Calculated properties

## hexagonal Li₂IrSi₃ [P6₃/mmc]
r2SCAN results
lattice parameter a: 4.983 angstrom
length of lattice vector c: 7.869 angstrom
ρ_calc: 5.697 g/cc
mean nearest-neighbor separation: 2.557 angstrom
shortest nearest-neighbor distance: 2.425 angstrom
experimental value: a = 5.018, c = 7.84 Å (293 K, synchrotron powder X-ray diffraction)

## orthorhombic Y₂PTe [Cmcm]
r2SCAN results
lattice parameter a: 4.116 angstrom
b: 7.123 angstrom
length of lattice vector c: 14.18 angstrom
ρ_calc: 5.374 g/cc
mean nearest-neighbor separation: 2.887 angstrom
average distance from Te to its 6 nearest neighbors: 3.144 angstrom

## CsCl-type PdIn, point defect Mn_In, 1-in-16 replacement
r2SCAN results
lattice parameter a: 3.258 angstrom
mean dopant–neighbour distance over the 8 closest atoms: 2.807 angstrom
relative variation of the volume per atom: -0.837 %

## orthorhombic FeSi₂ [Cmce], point defect Sn_Si (site 1 of 2), 1-in-16 replacement
r2SCAN results
lattice parameter a: 9.974 angstrom
b: 7.779 angstrom
length of lattice vector c: 7.847 angstrom
mean dopant–neighbour distance over the 9 closest atoms: 2.550 angstrom
relative variation of the volume per atom: 3.828 %

## rhombohedral Ga₃Al₅As₄Sb₄ [R3m], point defect S_Sb (site 4 of 4), 1-in-12 replacement
r2SCAN results
lattice parameter a: 4.181 angstrom
length of lattice vector c: 81.50 angstrom
mean dopant–neighbour distance over the 4 closest atoms: 2.470 angstrom
relative variation of the volume per atom: -1.226 %

## monoclinic CaV₂O₅ [P2₁/m], point defect Se_O (next to 3 V), 1-in-20 replacement
HSE06 results
lattice parameter a: 5.165 angstrom
b: 3.558 angstrom
length of lattice vector c: 11.72 angstrom
mean dopant–neighbour distance over the 3 closest atoms: 2.442 angstrom
relative variation of the volume per atom: 6.575 %

## monoclinic MgAl₆HfN₈ [C2/m], point defect Ga_Al (site 1 of 3), 1-in-12 replacement
r2SCAN results
lattice parameter a: 19.26 angstrom
b: 2.952 angstrom
length of lattice vector c: 5.074 angstrom
mean dopant–neighbour distance over the 6 closest atoms: 2.088 angstrom
relative variation of the volume per atom: 0.861 %

## HgO [C2/c], Au substituting for Hg, 1 in 18
r2SCAN+D3(BJ) results
lattice parameter a: 6.273 angstrom
b: 3.505 angstrom
length of lattice vector c: 6.493 angstrom
mean dopant–neighbour distance over the 2 closest atoms: 2.011 angstrom
relative variation of the volume per atom: -2.185 %